Calculated properties

Compound, Space group, System, experiment, Theory, Cell volume per atom [Å³/atom]
trigonal AuCoSn2, "P3m1, No. 156", -, -, PET-OMat-S (machine-learned potential), 20.1
monoclinic Pt3PdGe2Si2, "Pm, No. 6", -, -, PET-OMat-S (machine-learned potential), 16.1
Mg5SSe3Te, Imm2, -, -, r2SCAN, 26.9
trigonal In2GaSb3, "P3m1, No. 156", -, -, r2SCAN, 33.1
rock salt magnesium monoxide, -, -, "volume 9.34 Å³/atom (296 K, diffraction)", RPBE, 10.1
cubic strontium difluoride, "Fm-3m, No. 225", -, volume 15.54 Å³/atom (diffraction), BLYP, 17.3
TiHfC2, P3m1, -, -, r2SCAN+rVV10, 13.4
monoclinic SnGe4Si, "C2, No. 5", -, -, PBEsol, 21.5
MgZn7O8, C2/m, -0.5% biaxial strain in the (001) plane, -, PET-OMAD-S (machine-learned potential), 9.6
rock-salt ZnO, Fm-3m, -3% biaxial strain in the (110) plane, "unstrained ZnO (P63mc): volume 11.90 Å³/atom (298 K, diffraction)", PBEsol, 9.4
monoclinic TiPtS4, "P2/m, No. 10", -, -, PET-OMat-S+D3(BJ) (machine-learned potential), 18.4
Cd3ZnS4, P-43m, -0.5% biaxial strain in the (001) plane, -, Stillinger-Weber (force field), 23.4